Simulation summary

Calculations on Cd<sub>3</sub>Zn<sub>3</sub>S<sub>2</sub>Se<sub>4</sub> (P3m1) with M11 yield a computed smallest direct gap of 6.412 eV.
Calculations on CsInS2 (R-3m) with r²SCAN0 yield a computed smallest direct gap of 4.003 eV.
With GW (G0W0@HSE06), we obtain for CdTiSi2O7 (C2) a computed smallest direct gap of 5.769 eV and a median optical transition energy of 12.00 eV.
With MN15, we obtain for alpha-PbO (-2% axial strain in the [100] direction) a computed smallest direct gap of 4.756 eV. When unstrained PbO (P4/nmm) is measured, the smallest direct gap is 2.84 eV (300 K, optical absorption).